{"compound": "Al2Ni18Fe3B6", "space_group": "R-3m, no. 166", "method": "DFT-r2SCAN", "mean atomic volume [Å^3/atom]": 9.8}
{"compound": "GaAuO2", "space_group": "R-3m, no. 166", "method": "DFT-HSE06", "mean atomic volume [Å^3/atom]": 12.0}
{"compound": "RuSrH8", "space_group": "I4mm, no. 107", "method": "DFT-r2SCAN", "mean atomic volume [Å^3/atom]": 9.5}
{"compound": "Pb26CsSe26Br", "space_group": "Fm-3m, no. 225", "method": "HSEsol", "mean atomic volume [Å^3/atom]": 28.9}
{"compound": "Ca8Pa7TeF48", "space_group": "Fm-3m", "method": "DFT-PBEsol", "mean atomic volume [Å^3/atom]": 21.6}
{"compound": "Bi4Tl3Pd3", "space_group": "I-43d, no. 220", "method": "r2SCAN+rVV10", "mean atomic volume [Å^3/atom]": 25.0}
{"compound": "hexagonal Li2O2", "space_group": "P63/mmc, no. 194", "method": "DFT-r2SCAN", "mean atomic volume [Å^3/atom]": 8.0, "measured": "volume 8.37 Å³/atom (diffraction)"}
{"compound": "Sc3KO4", "space_group": "R-3m, no. 166", "method": "DFT-PBEsol", "mean atomic volume [Å^3/atom]": 12.0}